DFT results

When 3R-TaS₂ [R3m] is calculated with r2SCAN+rVV10, the volume is 19.6 Å³ per atom. When TaS2 (Fmm2) is measured, the volume is 35.06 Å³/atom (diffraction). When lanthanum tantalum oxide (LaTaO₄) [Cmc2₁] (under uniaxial strain of -1% in the [010] direction) is calculated with HSE06, the calculated smallest direct gap is 4.978 eV. When zirconium tin nitride (ZrSn₅N₈) [R-3m] is calculated with PET-MAD-S 1.6+D3(BJ) (machine-learned potential), the lowest optical phonon at the zone centre (negative if imaginary) is 100.9 cm⁻¹, the mean lattice thermal conductivity at 300 K is 32.43 W/(m K), the lattice thermal conductivity across the c axis at 300 K is 31.02 W/(m K), the lattice thermal conductivity along the c axis at 300 K is 35.26 W/(m K) and the mean lattice thermal conductivity at 300 K with a single isotope of each element is 34.32 W/(m K). When beryllium cadmium sulfide (BeCd₃S₄) [P-43m] is calculated with PBEsol, the volume is 21.6 Å³ per atom. When chalcostibite CuSbS₂ (under uniaxial strain of +3% in the [100] direction) is calculated with r²SCAN, the volume is 21.4 Å³ per atom. Measurements on unstrained CuSbS2 (Pnma) find a volume of 20.69 Å³/atom (diffraction). When zirconium hafnium selenide (ZrHfSe₄) [C2/m] is calculated with r2SCAN-L (remark: doubtful: it includes the strain energy of another functional's geometry), the formation energy is -1.49 eV per atom. When Na₂LiVS₂Se₂ [P2] is calculated with vdW-DF2, the volume is 36.6 Å³ per atom. When Mg2SiGeO6 [C2/m] is calculated with rigid-ion Morse (force field), the volume is 9.1 Å³ per atom.